Simulation summary

Within PBEsol, Li5NaO6 (#155) is found to have a ΔHf of -1.32 eV per atom.
Rh5IrWTa (#38) was studied in r2SCAN+rVV10, where its ΔHf equals -0.49 eV per atom.
Al3Ga2PdMg3 (#189) was studied in r2SCAN-L (remark: doubtful), where its DOS within ~0.2 eV of EF equals 0.356 states/eV per atom.
When unstrained KH2PO3S (Cm) is measured, the volume is 14.40 Å³/atom (293 K, diffraction). Within LAK, KH2PO3S (#8) (+2% biaxial strain in the (001) plane) is found to have a V/N of 14.5 Å^3/atom.
SiGe7 (P-4m2) (-1.5% uniaxial strain along [001]) was studied in AM05 (remark: doubtful: the gap is so narrow that the bands may be crossed or inverted), where its calculated bandgap equals 0.12 eV.
Within PBEsol, Zn3NiTi8 (#123) is found to have an elastic stiffness c33 of 144.2 GPa, an elastic stiffness c44 of 100.4 GPa, a ν_VRH of 0.327, a longitudinal acoustic velocity (polycrystalline average) of 5.852 km s⁻¹, a vt (polycrystal) of 2.970 km s⁻¹ and a ΘD (elastic) of 399.3 K.
Within r²SCAN, Li2ZnSiS4 (I-4) is found to have a bulk modulus B of 48 GPa.
Sb2B3N5 (#119) was studied in MACE-MPA-0 (machine-learned potential), where its V/N equals 9.7 Å^3/atom.
Within TASK, V2Mo2STe7 (#156) (+0.5% uniaxial strain along [0001]) is found to have a net magnetization of 0.18 μB/atom.
Within r2SCAN+D3(BJ), Sr3In2O4Te2 (R-3m) (at 3 GPa) (remark: doubtful: it relaxed to a cell whose proportions differ from the given one's by over 8%) is found to have a DOS within ~0.4 eV of EF of 0.222 states/eV per atom.
RuNi3Cu3 (I4mm) was studied in r²SCAN, where its calculated bandgap equals 0.00 eV.
MnHgBr6 (#12) was studied in SCAN+rVV10, where its V/N equals 28.1 Å^3/atom.
ZnSnAs2 (Cm) was studied in PBEsol+D3, where its DOS within ~0.2 eV of EF equals 0.074 states/eV per atom.
ZrSeTe (#11) (at 8 GPa) was studied in r2SCAN+rVV10, where its DOS within ~0.2 eV of EF equals 0.220 states/eV per atom.
Al2Ga3InAs2Sb4 (#1) (P1 order with 36% unlike pairs) was studied in PBEsol, where its V/N equals 27.6 Å^3/atom.
Within rev-vdW-DF2, NbOBrI2 (#12) (+0.5% biaxial strain in the (010) plane) is found to have a reciprocal of the direction-averaged inverse hole effective mass of 1.178 m_e, an elastic strain energy of 0.081 meV/atom and an average of the two in-plane principal stresses (tension taken as positive) of 0.166 GPa.
AlAuSr2 (#160) was studied in HSE06, where its DOS within ~0.2 eV of EF equals 0.686 states/eV per atom and its Fermi velocity averaged over the Fermi surface equals 4.456 10⁵ m/s.
Within LDA, Al3NiRhPt (#99) (+1.2% uniaxial strain along [110]) is found to have a DOS within ~0.2 eV of EF of 0.404 states/eV per atom.
Within PBEsol, CmPt2 (#227) (+0.5% uniaxial strain along [111]) is found to have a V/N of 18.5 Å^3/atom.
In experiments on NiF2 (P42/mnm), a = 4.651, c = 3.084 Å (tetragonal) and the density is 4.815 g/cm³ (rutile, 300 K, X-ray density). Within r²SCAN, rutile NiF2 (P42/mnm) is found to have a lattice parameter along the a axis of 4.644 Å, a c-axis lattice parameter of 3.063 Å, a ρ of 4.861 g/cc and a mean nearest-neighbour distance of 1.988 Å.
Within PBEsol, AuLaCaSSe2 (#63) is found to have a calculated direct gap Eg,dir of 1.113 eV.
cubic perovskite RuCaO3 was studied in r²SCAN, where its net magnetization equals 0.41 μB/atom.
CuPt5P (#123) (+2.4% uniaxial strain along [100]) was studied in r²SCAN, where its DOS within ~0.2 eV of EF equals 0.746 states/eV per atom, its elastic strain energy equals 3.551 meV/atom and its uniaxial stress σ (positive in tension) equals 3.399 GPa.
Measurements on TaBiBa2O6 (R-3) find a band gap of 3.2 eV (film, 40 nm, optical absorption). rhombohedral TaBiBa2O6 was studied in PBEsol, where its calculated bandgap equals 2.44 eV.